First-principles data

BiCu₂ (space group P6₃/mmc, hexagonal), external pressure of 6 GPa | PBE | DOS near E_F (about ±0.2 eV) 0.366 states/eV per atom
ε-Ti2N (space group P42/mnm), -2.4% biaxial strain in the (001) plane, other dimensions held | optB88-vdW | DOS near E_F (about ±0.2 eV) 0.489 states/eV per atom
CdNa (space group Pmmn, orthorhombic), -1.2% [100] uniaxial strain | WC | DOS near E_F (about ±0.2 eV) 0.385 states/eV per atom | E(ε) − E(0) 0.815 meV per atom | uniaxial stress σ (positive in tension) -0.731 GPa
Ti₄CN₃ (space group Pm3̄m, cubic), external pressure of 7.5 GPa | r2SCAN | DOS near E_F (about ±0.2 eV) 0.355 states/eV per atom
Co₂SrP₂ (space group I4/mmm, tetragonal), +1.6% [001] uniaxial strain | PBE | DOS near E_F (about ±0.2 eV) 0.734 states/eV per atom | spin polarisation in the vicinity of the Fermi level 32.86 % | maximum atom-resolved spin moment 0.290 Bohr magnetons
V₂S₃Se, atomically thin sheet, both in-plane lattice constants changed by +2% | PBEsol | DOS near E_F (about ±0.2 eV) 0.510 states/eV per atom | spin polarisation in the vicinity of the Fermi level -34.15 % | maximum atom-resolved spin moment 0.778 Bohr magnetons | E(ε) − E(0) 8.242 meV per atom | mean normal membrane stress (tension positive) 2.385 N/m
TaMoS3Se (space group P3m1) | LAK | DOS near E_F (about ±0.2 eV) 0.385 states/eV per atom
tetracobalt nitride (space group Pm3̄m, cubic) | PBEsol | DOS near E_F (about ±0.2 eV) 1.329 states/eV per atom | spin polarisation in the vicinity of the Fermi level -79.11 % | Hill shear modulus 111.2 GPa | E_VRH 290.8 GPa | elastic stiffness constant C11 460.7 GPa | elastic stiffness constant C12 147.4 GPa
Nb₂Ag₂O₃Se₃ (space group R3, rhombohedral), external pressure of 8 GPa | PBE | DOS near E_F (about ±0.2 eV) 0.328 states/eV per atom
delta-tungsten carbide | r2SCAN | DOS near E_F (about ±0.2 eV) 0.133 states/eV per atom
Al₃CuNiCo (space group Amm2, orthorhombic), [100]–[001] shear strain: +3% | r2SCAN | DOS near E_F (about ±0.2 eV) 0.402 states/eV per atom | E(ε) − E(0) 4.371 meV per atom | τ 3.935 GPa
phosphorus (space group Cmce, orthorhombic), +2.4% biaxial strain in (010), no Poisson relaxation | PBE+D4 | DOS near E_F (about ±0.2 eV) 0.036 states/eV per atom | E(ε) − E(0) 10.34 meV per atom | avg. in-plane stress (+ = tension) 3.571 GPa
niobium mononitride (space group Fm3̄m, cubic) | PBEsol | DOS near E_F (about ±0.2 eV) 0.433 states/eV per atom | mean Fermi velocity ⟨v_F⟩ 9.002 10⁵ m/s | Hill shear modulus 136.9 GPa | E_VRH 361.8 GPa | elastic stiffness constant C11 716.2 GPa | elastic stiffness constant C12 146.4 GPa [lab value: shear modulus 165 GPa (Voigt average of elastic constants measured by neutron scattering), Young's modulus 400 GPa (sound velocity), C11 608 GPa (295 K, neutron scattering), C12 134 GPa (295 K, neutron scattering)]
Al3Ni2 (space group P4/mmm), on the lattice of Fe3Ni2 | revTPSS | DOS near E_F (about ±0.2 eV) 0.377 states/eV per atom
W₂CdZnO₆ (space group R32, rhombohedral) | PBEsol | DOS near E_F (about ±0.2 eV) 0.397 states/eV per atom
CuGe₂SnO₅ (space group P3m1, trigonal), -0.75% [11̄00] uniaxial strain | rev-vdW-DF2 | DOS near E_F (about ±0.2 eV) 0.256 states/eV per atom | E(ε) − E(0) 0.325 meV per atom | uniaxial stress σ (positive in tension) -0.871 GPa
CuGaS2 (space group R-3m), +3% biaxial strain in the (0001) plane, other dimensions held | PBEsol | DOS near E_F (about ±0.2 eV) 0.408 states/eV per atom | mean Fermi velocity ⟨v_F⟩ 4.162 10⁵ m/s | E(ε) − E(0) 19.18 meV per atom | avg. in-plane stress (+ = tension) 6.488 GPa
tungsten disulphide (space group P3̄m1, trigonal) | PBE+D3(BJ) | DOS near E_F (about ±0.2 eV) 0.390 states/eV per atom | Hill shear modulus 41.21 GPa | E_VRH 99.89 GPa | energy difference ΔE with respect to the trigonal prismatic 2H phase 291.2 meV per atom | polycrystalline Poisson's ratio ν (Hill average) 0.212 [lab value: WS2 (P63/mmc): Young's modulus 302.4 GPa (monolayer)]
VSeTe, atomically thin sheet, uniaxially strained in-plane by +0.75%, normal to a shortest lattice vector | PBEsol | DOS near E_F (about ±0.2 eV) 0.408 states/eV per atom | spin polarisation in the vicinity of the Fermi level -13.45 % | maximum atom-resolved spin moment 0.780 Bohr magnetons | E(ε) − E(0) 0.368 meV per atom | uniaxial stress (tension positive) 0.518 N/m
TiTa2NbC4 (space group P2/m) | RPBE | DOS near E_F (about ±0.2 eV) 0.344 states/eV per atom
GeSiCSn (space group P3m1) | LDA | DOS near E_F (about ±0.2 eV) 0.044 states/eV per atom
AlNbTiC (space group P3̄m1, trigonal) | LAK | DOS near E_F (about ±0.2 eV) 0.276 states/eV per atom
layered perovskite MoSr₂O₄ (space group I4/mmm, tetragonal) | rSCAN | DOS near E_F (about ±0.2 eV) 0.332 states/eV per atom
B2 CoFe (space group Pm-3m) | PBE | DOS near E_F (about ±0.2 eV) 0.682 states/eV per atom | mean Fermi velocity ⟨v_F⟩ 4.006 10⁵ m/s | spin polarisation in the vicinity of the Fermi level -53.94 % | maximum atom-resolved spin moment 2.802 Bohr magnetons [lab value: ordered moment 3 μB (B2, for Fe, ordered alloy, approximate value, polarised neutron diffraction)]
HfVCN (space group R3m, rhombohedral), -1% [11̄00] uniaxial strain | PBEsol | DOS near E_F (about ±0.2 eV) 0.430 states/eV per atom | mean Fermi velocity ⟨v_F⟩ 4.145 10⁵ m/s | E(ε) − E(0) 1.481 meV per atom | uniaxial stress σ (positive in tension) -4.595 GPa
B2 AlPt | LDA | DOS near E_F (about ±0.2 eV) 0.331 states/eV per atom
MoWP₂Br₂ (space group P6̄m2, hexagonal), external pressure of 4 GPa | LDA | DOS near E_F (about ±0.2 eV) 0.808 states/eV per atom
Ni3Cu5 (space group P2/m), -0.75% biaxial strain in the (010) plane | PBE (remark: doubtful) | DOS near E_F (about ±0.2 eV) 0.849 states/eV per atom
Ga₂Hg₃Pt₃ (space group Pm, monoclinic) | PBE | DOS near E_F (about ±0.2 eV) 0.375 states/eV per atom
Ni₃Mg₂P (space group R3̄m, rhombohedral) | PBE | DOS near E_F (about ±0.2 eV) 0.527 states/eV per atom
Pt₃CoSi₄ (space group Pm, monoclinic) | r2SCAN | DOS near E_F (about ±0.2 eV) 0.261 states/eV per atom
Ti₄B₃C (space group Pm, monoclinic), +1.6% (001) biaxial strain | PBE | DOS near E_F (about ±0.2 eV) 0.489 states/eV per atom | E(ε) − E(0) 7.770 meV per atom | avg. in-plane stress (+ = tension) 7.464 GPa